Computed values

With HSE06+D3, we obtain for FeNb2S6 (space group Cm) (-1.6% uniaxial strain along [010]) a computed band-gap energy of 1.78 eV.
Calculations on BaScSiF (space group P4/nmm) with B1WC yield a computed band-gap energy of 1.53 eV.
With HSE06, we obtain for In3Al3P4As2 (space group P3m1) (+3% biaxial strain in the (0001) plane) a computed band-gap energy of 1.65 eV.
Calculations on CaMgPt4 (space group F-43m) with HSE06 yield a computed band-gap energy of 0.00 eV.
With B1WC, we obtain for Cs3AsO4 (space group Imm2) a computed band-gap energy of 4.79 eV.
With LDA, we obtain for Co3Ga (space group I4/mmm) a computed band-gap energy of 0.00 eV.
Calculations on SrPb2Sb2 (space group R-3m) with HSE12s yield a computed band-gap energy of 0.00 eV.
Calculations on TaPCl (space group Cm) (+2% biaxial strain in the (001) plane) with HSE06+D3(BJ) yield a computed band-gap energy of 0.00 eV.
Calculations on Na2SrSe2 (space group P-3m1) (+2% biaxial strain in the (11-20) plane) with r2SCAN yield a computed band-gap energy of 2.88 eV.
Calculations on W3Se2Te4 (space group P3m1) (+1.6% uniaxial strain along [1-100]) with PBEsol yield a computed band-gap energy of 0.36 eV.
Calculations on BaSnCuSe3 (space group P21/m) with HSE06 yield a computed band-gap energy of 0.00 eV.
Calculations on KV2S2O (space group P4/mmm) (-0.8% biaxial strain in the (001) plane) with HSE06 yield a computed band-gap energy of 0.00 eV.
Calculations on MgZr4N5 (space group Immm) (+3% biaxial strain in the (001) plane) with HSE06 yield a computed band-gap energy of 0.00 eV.
Calculations on Ba3In2As2P2 (space group Cm) (-1.5% biaxial strain in the (001) plane) with GW (G₀W₀@r²SCAN) yield a computed band-gap energy of 0.64 eV.
With HSE06+D3(BJ), we obtain for ScOI (space group Pmmn) a computed band-gap energy of 3.21 eV.
With PBEsol, we obtain for NbZrW2C4 (space group Imma) (Imma order with 62% unlike pairs) a computed band-gap energy of 0.00 eV.
Calculations on MoVTe4 (space group P-3m1) (-1% biaxial strain in the (0001) plane) with HSE06 yield a computed band-gap energy of 0.69 eV.
With r2SCAN, we obtain for TiAu2 (space group I4/mmm) (+3.6% shear strain between [100] and [001]) a computed band-gap energy of 0.00 eV.
Calculations on Y2SiSe (space group R-3m) with HSEsol+SOC yield a computed band-gap energy of 0.00 eV.
With HSEsol, we obtain for KZnCoH6 (space group P312) a computed band-gap energy of 3.05 eV.
With WC, we obtain for Ba2TiRuO6 (space group P4/mmm) a computed band-gap energy of 0.00 eV.
With PBEsol+SOC, we obtain for CoNiCu (space group P3m1) (at 12 GPa) a computed band-gap energy of 0.00 eV.
With DD-r²SCANH, we obtain for LiNb3O8 (space group P21/c) a computed band-gap energy of 5.22 eV. In the lab, it shows a band gap of 3.71 eV (powder, diffuse reflectance).
Calculations on Ru9Pt (space group P-6m2) (+1.8% shear strain between [1-100] and [11-20]) with r2SCAN yield a computed band-gap energy of 0.00 eV.
Calculations on lonsdaleite (C) (space group P63/mmc) with GW (G₀W₀@PBE) yield a computed band-gap energy of 4.61 eV. In the lab, C (diamond, Fd-3m) shows a band gap of 5.4 eV (300 K).
Calculations on UNI (space group P4/nmm) with rev-vdW-DF2 (remark: doubtful) yield a computed band-gap energy of 0.00 eV.
With LDA, we obtain for VPtSe2Te2 (space group Cm) (spins parallel) a computed band-gap energy of 0.00 eV.
With r²SCAN+D3(BJ), we obtain for CuReO4 (space group I41cd) a computed band-gap energy of 1.62 eV.
Calculations on PbHfO3 (space group P63/mmc) with r2SCAN yield a computed band-gap energy of 3.48 eV. In the lab, PbHfO3 (perovskite, Pbam) shows a band gap of 3.4 eV (optical measurement).
Calculations on Ag4SnSiS2Te4 (space group Cm) with sX-LDA yield a computed band-gap energy of 0.55 eV.
Calculations on Cd3Ga3Si2SbO14 (space group P321) with HSE06 yield a computed band-gap energy of 3.82 eV.
Calculations on TiMo2Si3Ge3 (space group C2) (+1.2% uniaxial strain along [010]) with LDA yield a computed band-gap energy of 0.00 eV.